Simulation summary

CsTa₃O₆(SeO₃)₂ (P-3m1, trigonal), geometry optimized with r2SCAN; mTASK; computed least direct gap 3.95 eV
cubic BaZrO₃; PBE0; highest phonon at Γ with LO-TO splitting 697 cm⁻¹
h-LuMnO₃ (P6₃cm, hexagonal); DFT (PBEsol); spin moment of Mn 2.99 μB; vs experiment: ordered moment = 3.7 μB (hexagonal, for Mn, 4.2 K)
calcite-type MnCO₃; DFT (PBEsol); elastic constant C33 122 GPa; elastic constant C44 40.2 GPa; elastic constant C66 59.3 GPa; vs experiment: C33 = 133 GPa (Brillouin scattering), C44 = 44.5 GPa (Brillouin scattering), C66 = 66 GPa (Brillouin scattering)